Computed values

Within r2SCAN, Fe5Ir (Cmmm) (at 5 GPa) is found to have an average volume per atom of 12 Å³ per atom.
CsCl-type VRu was studied in rev-vdW-DF2, where its average volume per atom equals 13 Å³ per atom. Experiment gives it a volume of 13.50 Å³/atom (diffraction).
Within r2SCAN, hexagonal Y$_3$Ni$_2$Ag$_3$ (P$\bar{6}$2m) is found to have an average volume per atom of 20 Å³ per atom.
hexagonal CuZnAs (P6$_3$mc) ((11$\bar{2}$0) biaxial strain, ε = -4.5%) was studied in r2SCAN, where its average volume per atom equals 17 Å³ per atom.